Simulation summary

In the lab, LiNbO3 (R3c) shows a volume of 10.62 Å³/atom (300 K, diffraction). With PET-MAD-S 1.6 (machine-learned potential), we obtain for rhombohedral LN (#161) a volume per atom of 10.5 Å3/atom.
Calculations on Ta<sub>2</sub>NbSb (#40) with LAK yield a mean density of states in a window of roughly ±0.4 eV centred on E<sub>F</sub> of 0.437 states/eV per atom and an enthalpy of mixing ΔH<sub>mix</sub> from the Pm-3n end members Nb<sub>3</sub>Sb and Ta<sub>3</sub>Sb of 2.410 meV per atom.
Calculations on ordered Cd<sub>0.25</sub>Zn<sub>0.75</sub>O (#6) (at a (001) biaxial strain of -1.5%, indices referred to the ordered structure's axes) with GGA-PBE yield a lattice parameter a of 5.370 Å, a lattice parameter b of 3.305 Å and a length of lattice vector c of 5.954 Å.
Calculations on ordered Ba<sub>0.5</sub>Sr<sub>0.5</sub>Sb<sub>3</sub> (#123) with GGA-PBE (remark: doubtful) yield a mean density of states in a window of roughly ±0.4 eV centred on E<sub>F</sub> of 0.605 states/eV per atom.
With GGA-PBEsol, we obtain for ZrGeO4 (Cmmm) a lattice parameter a of 6.542 Å, a lattice parameter b of 6.675 Å, a length of lattice vector c of 3.053 Å, a volumetric mass density of 5.676 g/cm³, a mean nearest-neighbour distance of 1.945 Å and a minimum interatomic distance of 1.900 Å.
Calculations on the V<sub>Cs</sub><sup>0</sup> defect in beta-pyrochlore CsOs<sub>2</sub>O<sub>6</sub> (36 atoms per supercell) with rev-vdW-DF2 (remark: doubtful: the average over energy may be far from the value at the Fermi level itself, and can even change the other way) yield a mean density of states in a window of roughly ±0.4 eV centred on E<sub>F</sub> of 0.607 states/eV per atom.
With GGA-PBEsol, we obtain for a (11-20)-oriented surface of FeCo<sub>3</sub> (#187) (film thickness 6.1 Å) a surface formation energy of 2.77 J m⁻².
With GGA-PBE, we obtain for a (10-11)-oriented surface of ilmenite sodium antimonate (film thickness 4.5 Å) a mean nearest-neighbour distance of 2.005 Å, a geometric slab thickness excluding atomic radii of 3.711 Å and a minimum interatomic distance of 1.864 Å.
When undoped AlN (wurtzite, P63mc) is measured, the band gap is 6.2 eV (298 K). Calculations on a neutral O interstitial in wurtzite AlN (P63mc) (36-atom cell) with HSE06@PBE yield a computed largest energy gap near the Fermi level of 5.256 eV and a computed energy separation between the highest filled and lowest empty states of 5.256 eV.
Calculations on a sheet of ZrSSe (P3m1) (2 layers) with rSCAN (remark: doubtful) yield an IP of 6.11 eV.
Calculations on an atomically thin sheet of ordered InTe<sub>0.5</sub>Se<sub>0.5</sub> (#160) (layer number N = 1) with PBE+D4 yield a hole effective mass (harmonic mean over directions) of 0.221 mₑ.
Calculations on a sheet of ScSbSe2Te (R3m) (1 layer) with MACE-MPA-0 (machine-learned potential) (remark: doubtful: it includes the strain energy of another functional's geometry) yield a heat of formation of -0.78 eV per atom.
With GGA-PBE, we obtain for NaYC<sub>2</sub>O<sub>6</sub> (#5) a lattice parameter a of 6.995 Å, a lattice parameter b of 5.100 Å and a length of lattice vector c of 7.516 Å.
Calculations on a (010)-oriented surface of PtNiGe<sub>2</sub> (#14) (film thickness 11.9 Å) with GGA-PBEsol yield a mean density of states in a window of roughly ±0.2 eV centred on E<sub>F</sub> of 0.354 states/eV per atom.
Experimentally, TiO2 (rutile, P42/mnm) has a mean surface energy of 2.2 J/m² (calorimetry). With Buckingham (force field), we obtain for a (001)-oriented surface of titania-II (#60) (film thickness 7.3 Å) a surface formation energy of 1.89 J m⁻².
Calculations on the V<sub>Se</sub><sup>0</sup> defect (site 1 of 3) in ordered CdSe<sub>0.75</sub>Te<sub>0.25</sub> (#156) (32 atoms per supercell) with GGA-PBE yield a mean outward relaxation of the nearest neighbours around the defect of -0.106 Å and a largest displacement magnitude among host-lattice atoms of 0.817 Å.
Calculations on an atomically thin sheet of InAlSSe with GGA-PBEsol (remark: doubtful) yield an IP of 5.65 eV.
Calculations on the (0 0 1) face of hafnium niobium oxide HfNbO4 (I4_1/a) (5.2 Å thick film) with WC (remark: doubtful: it includes the strain energy of another functional's geometry) yield a surface formation energy of 1.21 J m⁻².
Experiment gives MoSSe (Janus 1H monolayer, P3m1) an optical gap of 1.75 eV (monolayer, 77 K, photoluminescence). Calculations on the V<sub>Se</sub><sup>0</sup> defect in MoSSe (#187) (24 atoms per supercell) with HSEsol yield a computed largest energy gap near the Fermi level of 0.715 eV and a computed energy separation between the highest filled and lowest empty states of 0.715 eV.
Calculations on a (0001)-oriented surface of Ni<sub>2</sub>In<sub>3</sub> (#164) (film thickness 15.9 Å) with GGA-PBEsol yield a mean density of states in a window of roughly ±0.2 eV centred on E<sub>F</sub> of 0.365 states/eV per atom.
Calculations on Ge3Si7 (Cm) with GGA-PBE yield a lattice parameter a of 6.808 Å, a lattice parameter b of 3.932 Å and a length of lattice vector c of 16.18 Å.
With LDA, we obtain for BaPbSr2Hf4O12 (I4/mmm) (remark: doubtful: it includes the strain energy of another functional's geometry) an enthalpy of mixing ΔH<sub>mix</sub> from the P4/mmm end members BaSrHf<sub>2</sub>O<sub>6</sub> and PbSrHf<sub>2</sub>O<sub>6</sub> of -0.361 meV per atom.
With MACE-MPA-0+D3(BJ) (machine-learned potential), we obtain for the Pb<sub>In</sub> defect in zinc-blende indium(III) antimonide (1/16 substitution) an energy of substitution of 0.73 eV.
With MACE-MPA-0 (machine-learned potential), we obtain for ordered Mg<sub>0.5</sub>Zn<sub>0.5</sub>Se (#160) a lowest zone-centre optic mode frequency (negative when imaginary) of 52.50 cm^-1.